First-principles data

At the r2SCAN50 level, α-elemental nitrogen (space group Pa-3, #205) shows a theoretical bandgap energy of 13.5 eV. Measurements on N2 (Pa-3) find an optical gap of 8.5 eV (film, 6 K, VUV absorption). According to PBEsol+DMFT, ScRhIn5 (space group P4/mmm) (-0.5% uniaxial strain along [100]) has a theoretical bandgap energy of 0.0 eV. According to r2SCAN+D3(BJ), C18H12Br4 (space group P-1, #2) has a theoretical bandgap energy of 1.4 eV. According to DFT (LDA), Ge8SiC7 (space group P3m1, #156) (under 1 GPa) has a theoretical bandgap energy of 0.0 eV. At the GW (G0W0 from r2SCAN) level, C4H5NO3 (space group P212121) (at 2 GPa) shows a theoretical bandgap energy of 7.2 eV. At the HSE12 level, tin(II) sulfide (SnS) (space group Pm-3m, #221) shows a theoretical bandgap energy of 0.0 eV. Measurements on SnS (orthorhombic, Pnma) find a band gap of 1.1 eV (approximate). According to mBEEF, Nb2Co3Cu (space group R-3m) has a theoretical bandgap energy of 0.0 eV. According to DFT (LDA), WMo3Se8 (space group P-6m2, #187) (-3% isotropic strain within the (0001) plane) has a theoretical bandgap energy of 0.9 eV.